DFT results

Compound, Symmetry, Case, Theory, Theoretical band gap [eV], measured
Ni5AlAs, P4/mmm, -, HSE06, 0.00, -
Ba2OTe, P4/nmm, -, GLLB-SC, 3.83, optical gap = 3.0 eV (approximate value)
CaScRh2, P4/mmm, on the lattice of CaYRh2, OFR2, 0.00, -
hexagonal intermetallic ZrAuGa, P-6m2, -, HSE06, 0.00, -
orthorhombic lanthanum rhodium germanide LaRhGe3, Fmm2, -, PBEsol, 0.00, "LaRhGe3 (I4mm): band gap = 0 eV (a metal, no gap)"
rhombohedral cadmium hafnium nitride CdHfN2, R-3m, "biaxial ε∥ = +0.8%, (0001) plane", HSE06, 2.79, -
orthorhombic niobium tungsten titanium silicide Nb2WTiSi4, Pmm2, -, LDA, 0.00, -
trigonal Sn3S4Se2, P3m1, -, GW (G₀W₀@HSE06), 1.91, -
tetragonal zinc indium tin arsenide ZnIn2SnAs4, I-42m, -, HISS+SOC, 0.67, -
monoclinic In2TeS4, C2/m, "biaxial ε∥ = -0.75%, (001) plane", LMBJ, 1.61, -
monoclinic Ba2O8I3Br, C2, -, SOGGA, 1.14, -
BSe, R-3m, -, HSE06+D3(BJ), 2.67, -
CsCl-type RhIn, -, "(110) in-plane biaxial strain of +1.6%, no out-of-plane cell relaxation", HISS, 0.00, -
La4SnGe3, Cm, -, BEEF-vdW, 0.00, -
trigonal NbMoSSe3, P3m1, -, HISS, 0.00, -
monoclinic calcium thallium iodide CaTl2I4, C2/m, -, rMGGAC, 3.01, -